Calculated properties

When Ba2HfZrTe6 in P-3m1 is calculated with RPBE, the D(E) averaged from about 0.2 eV below to about 0.2 eV above EF is 0.355 states/eV per atom.
When AlW in Cmmm is calculated with r2SCAN, the D(E) averaged from about 0.2 eV below to about 0.2 eV above EF is 0.427 states/eV per atom and the mean Fermi velocity ⟨vF⟩ is 7.690 10⁵ m/s.
When TiCoCuAl in P4mm (+0.8% (001) biaxial strain) is calculated with PBEsol, the D(E) averaged from about 0.2 eV below to about 0.2 eV above EF is 0.717 states/eV per atom, the mean Fermi velocity ⟨vF⟩ is 2.971 10⁵ m/s, the elastic strain energy is 0.845 meV atom⁻¹ and the avg. in-plane stress (+ = tension) is 1.510 GPa.
When ordered Ta0.5Nb0.5N in P-6m2 (+3.6% (10-10) biaxial strain) is calculated with PBEsol+SOC, the D(E) averaged from about 0.2 eV below to about 0.2 eV above EF is 0.183 states/eV per atom and the mean Fermi velocity ⟨vF⟩ is 4.082 10⁵ m/s.
We ran r2SCAN on WCo3PtPd3 in P-4m2 and found that its D(E) averaged from about 0.2 eV below to about 0.2 eV above EF is 0.670 states/eV per atom, its spin polarization near the Fermi level is -44.16 % and its max. atomic spin moment ms is 1.612 μB.
When SrFe2ZrO6 in Imm2 (under biaxial strain of +1% in the (001) plane, other dimensions fixed) is calculated with PBEsol, the D(E) averaged from about 0.2 eV below to about 0.2 eV above EF is 0.554 states/eV per atom, the spin polarization near the Fermi level is -72.04 %, the max. atomic spin moment ms is 2.648 μB, the elastic strain energy is 1.971 meV atom⁻¹ and the avg. in-plane stress (+ = tension) is 3.260 GPa.
When CoSi (cobalt monosilicide) in Fm-3m is calculated with LDA, the D(E) averaged from about 0.2 eV below to about 0.2 eV above EF is 0.720 states/eV per atom.
We ran PBEsol on Cr3Hf3C4 in P-3m1 (at 5 gigapascals) and found that its D(E) averaged from about 0.2 eV below to about 0.2 eV above EF is 0.520 states/eV per atom and its spin polarization near the Fermi level is -20.16 %.
When YScB2N4 in P2/m is calculated with PBE, the D(E) averaged from about 0.2 eV below to about 0.2 eV above EF is 0.079 states/eV per atom.
When Ag2CuSn in P-6m2 (at 4 gigapascals) is calculated with LDA, the D(E) averaged from about 0.2 eV below to about 0.2 eV above EF is 0.299 states/eV per atom.
We ran r2SCAN on AuSn2Sb2 in Aea2 (+2% (001) biaxial strain) (remark: doubtful: it relaxed to a cell whose proportions differ from the given one's by over 8%) and found that its D(E) averaged from about 0.2 eV below to about 0.2 eV above EF is 0.427 states/eV per atom and its avg. in-plane stress (+ = tension) is 2.170 GPa.
When BaFe2ZrO6 in P4/mmm is calculated with LDA, the D(E) averaged from about 0.2 eV below to about 0.2 eV above EF is 0.533 states/eV per atom, the spin polarization near the Fermi level is -61.19 % and the max. atomic spin moment ms is 1.900 μB.
When MnIr2Au in Pmm2 is calculated with r2SCAN (remark: not the ground state), the D(E) averaged from about 0.2 eV below to about 0.2 eV above EF is 0.834 states/eV per atom, the mean Fermi velocity ⟨vF⟩ is 3.072 10⁵ m/s, the spin polarization near the Fermi level is 2.73 % and the max. atomic spin moment ms is 3.894 μB.
When Ni4N in P-43m (+2% biaxial strain in the (001) plane, other dimensions held) is calculated with PBEsol, the D(E) averaged from about 0.2 eV below to about 0.2 eV above EF is 0.920 states/eV per atom, the elastic strain energy is 9.817 meV atom⁻¹ and the avg. in-plane stress (+ = tension) is 7.303 GPa.
We ran r2SCAN on NiSi2 (nickel disilicide) in I4/mmm and found that its D(E) averaged from about 0.2 eV below to about 0.2 eV above EF is 0.468 states/eV per atom, its mean Fermi velocity ⟨vF⟩ is 6.807 10⁵ m/s and its energy relative to the fluorite phase is 457.0 meV atom⁻¹.
When Mn3Sn in P6_3/mmc (spins antiparallel between neighbouring (0001) planes) is calculated with PW91, the D(E) averaged from about 0.2 eV below to about 0.2 eV above EF is 0.664 states/eV per atom and the max. atomic spin moment ms is 1.978 μB. In the lab, Mn3Sn (P63/mmc) shows an ordered moment of 3 μB (for Mn, by neutron diffraction).
When MnTiS2Br2 in Pmm2 is calculated with TPSS, the D(E) averaged from about 0.2 eV below to about 0.2 eV above EF is 0.539 states/eV per atom, the spin polarization near the Fermi level is -22.06 % and the max. atomic spin moment ms is 3.849 μB.
When ordered Sn0.5Ge0.25Si0.25 in Pmm2 (-2% (001) biaxial strain) is calculated with PBE (remark: doubtful), the D(E) averaged from about 0.2 eV below to about 0.2 eV above EF is 0.064 states/eV per atom.
When Co2CuAg in P3m1 is calculated with LAK, the D(E) averaged from about 0.2 eV below to about 0.2 eV above EF is 0.553 states/eV per atom and the max. atomic spin moment ms is 2.011 μB.
We ran revPBE on V2CSi in R-3m and found that its D(E) averaged from about 0.2 eV below to about 0.2 eV above EF is 1.034 states/eV per atom and its mean Fermi velocity ⟨vF⟩ is 2.757 10⁵ m/s.
When MnFe2Co in P3m1 is calculated with LDA (VWN), the D(E) averaged from about 0.2 eV below to about 0.2 eV above EF is 1.315 states/eV per atom and the mean Fermi velocity ⟨vF⟩ is 2.822 10⁵ m/s.
When Ni3Pd in Fm-3m (at 7.5 gigapascals) is calculated with LDA, the D(E) averaged from about 0.2 eV below to about 0.2 eV above EF is 1.824 states/eV per atom, the mean Fermi velocity ⟨vF⟩ is 2.233 10⁵ m/s, the spin polarization near the Fermi level is -38.73 % and the max. atomic spin moment ms is 0.489 μB.
When AgIn2 in I4/mmm (Fmmm input geometry) is calculated with WC, the D(E) averaged from about 0.2 eV below to about 0.2 eV above EF is 0.435 states/eV per atom and the mean Fermi velocity ⟨vF⟩ is 11.46 10⁵ m/s.
When Hf3NbN4 in R-3m is calculated with RPBE, the D(E) averaged from about 0.2 eV below to about 0.2 eV above EF is 0.339 states/eV per atom.